Task: estimate the PET-OMat, harmonic, on a structure that the potential relaxed and DFT didn't result for Zn2InCrS5 (space group P3m1).
Answer: lowest optical phonon at Γ (negative if imaginary) by a learned potential 23 cm⁻¹, highest phonon at Γ without the LO shift by a learned potential 383 cm⁻¹, lowest phonon among the waves that double the cell (negative if imaginary) by a learned potential 12 cm⁻¹, most imaginary phonon (negative, or 0 if there is none) by a learned potential 0 cm⁻¹, top of the phonon spectrum by a learned potential 383 cm⁻¹ and mean phonon frequency by a learned potential 206 cm⁻¹

Task: estimate the PET-MAD, harmonic, on a structure that the potential relaxed and DFT didn't result for LaAlSiS5 (space group P21/c).
Answer: lowest optical phonon at Γ (negative if imaginary) by a learned potential 44 cm⁻¹, highest phonon at Γ without the LO shift by a learned potential 549 cm⁻¹, lowest phonon among the waves that double the cell (negative if imaginary) by a learned potential 34 cm⁻¹, most imaginary phonon (negative, or 0 if there is none) by a learned potential 0 cm⁻¹, top of the phonon spectrum by a learned potential 570 cm⁻¹ and mean phonon frequency by a learned potential 248 cm⁻¹

Q: What does PET-MAD, harmonic, on a structure that the potential relaxed and DFT didn't give for GeTa2O7 (space group Pnma)?
A: The lowest optical phonon at Γ (negative if imaginary) by a learned potential is 29 cm⁻¹, the highest phonon at Γ without the LO shift by a learned potential is 939 cm⁻¹, the lowest phonon among the waves that double the cell (negative if imaginary) by a learned potential is 19 cm⁻¹, the most imaginary phonon (negative, or 0 if there is none) by a learned potential is 0 cm⁻¹, the top of the phonon spectrum by a learned potential is 960 cm⁻¹ and the mean phonon frequency by a learned potential is 388 cm⁻¹.

Q: What does PET-MAD, harmonic, on a structure that the potential relaxed and DFT didn't give for PdSnGe (space group Pmn21)?
A: The lowest optical phonon at Γ (negative if imaginary) by a learned potential is 56 cm⁻¹, the highest phonon at Γ without the LO shift by a learned potential is 218 cm⁻¹, the lowest phonon among the waves that double the cell (negative if imaginary) by a learned potential is 29 cm⁻¹, the most imaginary phonon (negative, or 0 if there is none) by a learned potential is 0 cm⁻¹, the top of the phonon spectrum by a learned potential is 218 cm⁻¹ and the mean phonon frequency by a learned potential is 126 cm⁻¹.

Task: estimate the a learned potential, harmonic, on a structure that the potential relaxed and DFT didn't result for Al2TeS5 (space group C2/m).
Answer: lowest optical phonon at Γ (negative if imaginary) by a learned potential -30 cm⁻¹, highest phonon at Γ without the LO shift by a learned potential 505 cm⁻¹, lowest phonon among the waves that double the cell (negative if imaginary) by a learned potential -47 cm⁻¹, most imaginary phonon (negative, or 0 if there is none) by a learned potential -47 cm⁻¹ and top of the phonon spectrum by a learned potential 525 cm⁻¹

Q: What does PET-MAD, harmonic, on a structure that the potential relaxed and DFT didn't give for Sn3O2 (space group C2221)?
A: The lowest optical phonon at Γ (negative if imaginary) by a learned potential is -52 cm⁻¹, the highest phonon at Γ without the LO shift by a learned potential is 760 cm⁻¹, the lowest phonon among the waves that double the cell (negative if imaginary) by a learned potential is -52 cm⁻¹, the most imaginary phonon (negative, or 0 if there is none) by a learned potential is -52 cm⁻¹ and the top of the phonon spectrum by a learned potential is 772 cm⁻¹.

Q: What does PET-MAD, harmonic, on a structure that the potential relaxed and DFT didn't give for Sb2F5 (space group C2)?
A: The lowest optical phonon at Γ (negative if imaginary) by a learned potential is 10 cm⁻¹, the highest phonon at Γ without the LO shift by a learned potential is 569 cm⁻¹, the lowest phonon among the waves that double the cell (negative if imaginary) by a learned potential is -25 cm⁻¹, the most imaginary phonon (negative, or 0 if there is none) by a learned potential is -25 cm⁻¹ and the top of the phonon spectrum by a learned potential is 595 cm⁻¹.

Task: estimate the PET-OMat, harmonic, on a structure that the potential relaxed and DFT didn't result for Y2CoSnO6 (space group Pmc21).
Answer: lowest optical phonon at Γ (negative if imaginary) by a learned potential 79 cm⁻¹, highest phonon at Γ without the LO shift by a learned potential 666 cm⁻¹, lowest phonon among the waves that double the cell (negative if imaginary) by a learned potential 46 cm⁻¹, most imaginary phonon (negative, or 0 if there is none) by a learned potential 0 cm⁻¹, top of the phonon spectrum by a learned potential 666 cm⁻¹ and mean phonon frequency by a learned potential 310 cm⁻¹

Task: estimate the PET-MAD, harmonic, on a structure that the potential relaxed and DFT didn't result for Sc2Ir2B (space group C2/m).
Answer: lowest optical phonon at Γ (negative if imaginary) by a learned potential 58 cm⁻¹, highest phonon at Γ without the LO shift by a learned potential 655 cm⁻¹, lowest phonon among the waves that double the cell (negative if imaginary) by a learned potential 26 cm⁻¹, most imaginary phonon (negative, or 0 if there is none) by a learned potential 0 cm⁻¹, top of the phonon spectrum by a learned potential 698 cm⁻¹ and mean phonon frequency by a learned potential 249 cm⁻¹

Experiment gives ScVO4 (I41/a) a highest zone-centre phonon of 826.1 cm⁻¹ (powder, Raman).
Task: estimate the a learned potential, harmonic, on a structure that the potential relaxed and DFT didn't result for scheelite-type ScVO4.
Answer: lowest optical phonon at Γ (negative if imaginary) by a learned potential 182 cm⁻¹, highest phonon at Γ without the LO shift by a learned potential 840 cm⁻¹, lowest phonon among the waves that double the cell (negative if imaginary) by a learned potential 88 cm⁻¹, most imaginary phonon (negative, or 0 if there is none) by a learned potential 0 cm⁻¹, top of the phonon spectrum by a learned potential 942 cm⁻¹ and mean phonon frequency by a learned potential 408 cm⁻¹

Q: What does PET-MAD, harmonic, on a structure that the potential relaxed and DFT didn't give for CoSnGe (space group P4/nmm)?
A: The lowest optical phonon at Γ (negative if imaginary) by a learned potential is 75 cm⁻¹, the highest phonon at Γ without the LO shift by a learned potential is 224 cm⁻¹, the lowest phonon among the waves that double the cell (negative if imaginary) by a learned potential is 51 cm⁻¹, the most imaginary phonon (negative, or 0 if there is none) by a learned potential is 0 cm⁻¹, the top of the phonon spectrum by a learned potential is 244 cm⁻¹ and the mean phonon frequency by a learned potential is 154 cm⁻¹.

Q: What does PET-MAD, harmonic, on a structure that the potential relaxed and DFT didn't give for SrRu2O4 (space group I41/amd)?
A: The lowest optical phonon at Γ (negative if imaginary) by a learned potential is 107 cm⁻¹, the highest phonon at Γ without the LO shift by a learned potential is 626 cm⁻¹, the lowest phonon among the waves that double the cell (negative if imaginary) by a learned potential is 60 cm⁻¹, the most imaginary phonon (negative, or 0 if there is none) by a learned potential is 0 cm⁻¹, the top of the phonon spectrum by a learned potential is 627 cm⁻¹ and the mean phonon frequency by a learned potential is 321 cm⁻¹.

Q: What does PET-MAD, harmonic, on a structure that the potential relaxed and DFT didn't give for NbZn (space group P4/mmm)?
A: The lowest optical phonon at Γ (negative if imaginary) by a learned potential is 169 cm⁻¹, the highest phonon at Γ without the LO shift by a learned potential is 243 cm⁻¹, the lowest phonon among the waves that double the cell (negative if imaginary) by a learned potential is 49 cm⁻¹, the most imaginary phonon (negative, or 0 if there is none) by a learned potential is 0 cm⁻¹, the top of the phonon spectrum by a learned potential is 249 cm⁻¹ and the mean phonon frequency by a learned potential is 162 cm⁻¹.

Task: estimate the PET-MAD, harmonic, on a structure that the potential relaxed and DFT didn't result for ZnGeO2 (space group Pca21).
Answer: lowest optical phonon at Γ (negative if imaginary) by a learned potential 67 cm⁻¹, highest phonon at Γ without the LO shift by a learned potential 732 cm⁻¹, lowest phonon among the waves that double the cell (negative if imaginary) by a learned potential 45 cm⁻¹, most imaginary phonon (negative, or 0 if there is none) by a learned potential 0 cm⁻¹, top of the phonon spectrum by a learned potential 737 cm⁻¹ and mean phonon frequency by a learned potential 323 cm⁻¹

Q: What does PET-OMat, harmonic, on a structure that the potential relaxed and DFT didn't give for FeBi (space group P-1)?
A: The lowest optical phonon at Γ (negative if imaginary) by a learned potential is 3 cm⁻¹, the highest phonon at Γ without the LO shift by a learned potential is 317 cm⁻¹, the lowest phonon among the waves that double the cell (negative if imaginary) by a learned potential is 2 cm⁻¹ and the top of the phonon spectrum by a learned potential is 317 cm⁻¹.

Q: What does PET-MAD, harmonic, on a structure that the potential relaxed and DFT didn't give for SnIrS4 (space group C2/m)?
A: The lowest optical phonon at Γ (negative if imaginary) by a learned potential is 49 cm⁻¹, the highest phonon at Γ without the LO shift by a learned potential is 413 cm⁻¹, the lowest phonon among the waves that double the cell (negative if imaginary) by a learned potential is 21 cm⁻¹, the most imaginary phonon (negative, or 0 if there is none) by a learned potential is 0 cm⁻¹, the top of the phonon spectrum by a learned potential is 414 cm⁻¹ and the mean phonon frequency by a learned potential is 214 cm⁻¹.

Q: What does PET-MAD, harmonic, on a structure that the potential relaxed and DFT didn't give for Pb3ZrO5 (space group P21/c)?
A: The lowest optical phonon at Γ (negative if imaginary) by a learned potential is 11 cm⁻¹, the highest phonon at Γ without the LO shift by a learned potential is 771 cm⁻¹, the lowest phonon among the waves that double the cell (negative if imaginary) by a learned potential is 6 cm⁻¹, the most imaginary phonon (negative, or 0 if there is none) by a learned potential is 0 cm⁻¹, the top of the phonon spectrum by a learned potential is 771 cm⁻¹ and the mean phonon frequency by a learned potential is 274 cm⁻¹.

Task: estimate the PET-MAD, harmonic, on a structure that the potential relaxed and DFT didn't result for GaSi5 (space group P-3m1).
Answer: lowest optical phonon at Γ (negative if imaginary) by a learned potential 13 cm⁻¹, highest phonon at Γ without the LO shift by a learned potential 511 cm⁻¹, lowest phonon among the waves that double the cell (negative if imaginary) by a learned potential 7 cm⁻¹ and top of the phonon spectrum by a learned potential 511 cm⁻¹

Task: estimate the PET-MAD, harmonic, on a structure that the potential relaxed and DFT didn't result for Ga3Te2 (space group P-3m1).
Answer: lowest optical phonon at Γ (negative if imaginary) by a learned potential 2 cm⁻¹, highest phonon at Γ without the LO shift by a learned potential 290 cm⁻¹, lowest phonon among the waves that double the cell (negative if imaginary) by a learned potential 1 cm⁻¹, most imaginary phonon (negative, or 0 if there is none) by a learned potential 0 cm⁻¹, top of the phonon spectrum by a learned potential 290 cm⁻¹ and mean phonon frequency by a learned potential 131 cm⁻¹

Task: estimate the PET-OMat, harmonic, on a structure that the potential relaxed and DFT didn't result for TiCu3Au2 (space group P4/mmm).
Answer: lowest optical phonon at Γ (negative if imaginary) by a learned potential 71 cm⁻¹, highest phonon at Γ without the LO shift by a learned potential 210 cm⁻¹, lowest phonon among the waves that double the cell (negative if imaginary) by a learned potential -7 cm⁻¹ and top of the phonon spectrum by a learned potential 223 cm⁻¹

Task: estimate the PET-OMat, harmonic, on a structure that the potential relaxed and DFT didn't result for BaSc2Sn3 (space group C2/m).
Answer: lowest optical phonon at Γ (negative if imaginary) by a learned potential 18 cm⁻¹, highest phonon at Γ without the LO shift by a learned potential 255 cm⁻¹, lowest phonon among the waves that double the cell (negative if imaginary) by a learned potential 10 cm⁻¹, most imaginary phonon (negative, or 0 if there is none) by a learned potential 0 cm⁻¹, top of the phonon spectrum by a learned potential 255 cm⁻¹ and mean phonon frequency by a learned potential 117 cm⁻¹

Task: estimate the PET-MAD, harmonic, on a structure that the potential relaxed and DFT didn't result for Al2Sn2O5 (space group P2/c).
Answer: lowest optical phonon at Γ (negative if imaginary) by a learned potential 78 cm⁻¹, highest phonon at Γ without the LO shift by a learned potential 717 cm⁻¹, lowest phonon among the waves that double the cell (negative if imaginary) by a learned potential 14 cm⁻¹, most imaginary phonon (negative, or 0 if there is none) by a learned potential 0 cm⁻¹, top of the phonon spectrum by a learned potential 767 cm⁻¹ and mean phonon frequency by a learned potential 383 cm⁻¹

Q: What does PET-MAD, harmonic, on a structure that the potential relaxed and DFT didn't give for ZnHfO3 (space group Pc)?
A: The lowest optical phonon at Γ (negative if imaginary) by a learned potential is 27 cm⁻¹, the highest phonon at Γ without the LO shift by a learned potential is 781 cm⁻¹, the lowest phonon among the waves that double the cell (negative if imaginary) by a learned potential is 12 cm⁻¹, the most imaginary phonon (negative, or 0 if there is none) by a learned potential is 0 cm⁻¹, the top of the phonon spectrum by a learned potential is 781 cm⁻¹ and the mean phonon frequency by a learned potential is 348 cm⁻¹.

Task: estimate the PET-MAD, harmonic, on a structure that the potential relaxed and DFT didn't result for Sn4As2Se (space group Cmcm).
Answer: lowest optical phonon at Γ (negative if imaginary) by a learned potential -29 cm⁻¹, highest phonon at Γ without the LO shift by a learned potential 169 cm⁻¹, lowest phonon among the waves that double the cell (negative if imaginary) by a learned potential -24 cm⁻¹, most imaginary phonon (negative, or 0 if there is none) by a learned potential -29 cm⁻¹ and top of the phonon spectrum by a learned potential 169 cm⁻¹

Task: estimate the PET-OMat, harmonic, on a structure that the potential relaxed and DFT didn't result for YMnO2(BO3) (space group C2/m).
Answer: lowest optical phonon at Γ (negative if imaginary) by a learned potential -4 cm⁻¹, highest phonon at Γ without the LO shift by a learned potential 1234 cm⁻¹, lowest phonon among the waves that double the cell (negative if imaginary) by a learned potential 42 cm⁻¹ and top of the phonon spectrum by a learned potential 1294 cm⁻¹

Task: estimate the PET-MAD, harmonic, on a structure that the potential relaxed and DFT didn't result for Sn2NbSiS6 (space group P1).
Answer: lowest optical phonon at Γ (negative if imaginary) by a learned potential 13 cm⁻¹, highest phonon at Γ without the LO shift by a learned potential 538 cm⁻¹, lowest phonon among the waves that double the cell (negative if imaginary) by a learned potential 6 cm⁻¹, most imaginary phonon (negative, or 0 if there is none) by a learned potential 0 cm⁻¹, top of the phonon spectrum by a learned potential 561 cm⁻¹ and mean phonon frequency by a learned potential 214 cm⁻¹

Q: What does PET-OMat, harmonic, on a structure that the potential relaxed and DFT didn't give for FeReF7 (space group P-1)?
A: The lowest optical phonon at Γ (negative if imaginary) by a learned potential is 8 cm⁻¹, the highest phonon at Γ without the LO shift by a learned potential is 707 cm⁻¹, the lowest phonon among the waves that double the cell (negative if imaginary) by a learned potential is -1 cm⁻¹ and the top of the phonon spectrum by a learned potential is 712 cm⁻¹.

Task: estimate the PET-MAD, harmonic, on a structure that the potential relaxed and DFT didn't result for Be3Sb2P4 (space group C2/m).
Answer: lowest optical phonon at Γ (negative if imaginary) by a learned potential 18 cm⁻¹, highest phonon at Γ without the LO shift by a learned potential 639 cm⁻¹, lowest phonon among the waves that double the cell (negative if imaginary) by a learned potential 12 cm⁻¹, most imaginary phonon (negative, or 0 if there is none) by a learned potential 0 cm⁻¹, top of the phonon spectrum by a learned potential 639 cm⁻¹ and mean phonon frequency by a learned potential 313 cm⁻¹

Task: estimate the PET-MAD, harmonic, on a structure that the potential relaxed and DFT didn't result for ScMoSbO6 (space group P21212).
Answer: lowest optical phonon at Γ (negative if imaginary) by a learned potential 28 cm⁻¹, highest phonon at Γ without the LO shift by a learned potential 933 cm⁻¹, lowest phonon among the waves that double the cell (negative if imaginary) by a learned potential -22 cm⁻¹, most imaginary phonon (negative, or 0 if there is none) by a learned potential -22 cm⁻¹ and top of the phonon spectrum by a learned potential 937 cm⁻¹

Q: What does PET-MAD, harmonic, on a structure that the potential relaxed and DFT didn't give for ZnGa2SiO6 (space group P2/m)?
A: The lowest optical phonon at Γ (negative if imaginary) by a learned potential is 56 cm⁻¹, the highest phonon at Γ without the LO shift by a learned potential is 1081 cm⁻¹, the lowest phonon among the waves that double the cell (negative if imaginary) by a learned potential is 28 cm⁻¹, the most imaginary phonon (negative, or 0 if there is none) by a learned potential is 0 cm⁻¹, the top of the phonon spectrum by a learned potential is 1103 cm⁻¹ and the mean phonon frequency by a learned potential is 424 cm⁻¹.

Q: What does PET-MAD, harmonic, on a structure that the potential relaxed and DFT didn't give for Sr2Ge2Si (space group P42/mcm)?
A: The lowest optical phonon at Γ (negative if imaginary) by a learned potential is 53 cm⁻¹, the highest phonon at Γ without the LO shift by a learned potential is 405 cm⁻¹, the lowest phonon among the waves that double the cell (negative if imaginary) by a learned potential is 28 cm⁻¹, the most imaginary phonon (negative, or 0 if there is none) by a learned potential is 0 cm⁻¹, the top of the phonon spectrum by a learned potential is 406 cm⁻¹ and the mean phonon frequency by a learned potential is 146 cm⁻¹.

Task: estimate the PET-MAD, harmonic, on a structure that the potential relaxed and DFT didn't result for La2Mg3N4 (space group P21/m).
Answer: lowest optical phonon at Γ (negative if imaginary) by a learned potential -123 cm⁻¹, highest phonon at Γ without the LO shift by a learned potential 565 cm⁻¹, lowest phonon among the waves that double the cell (negative if imaginary) by a learned potential -132 cm⁻¹, most imaginary phonon (negative, or 0 if there is none) by a learned potential -132 cm⁻¹ and top of the phonon spectrum by a learned potential 639 cm⁻¹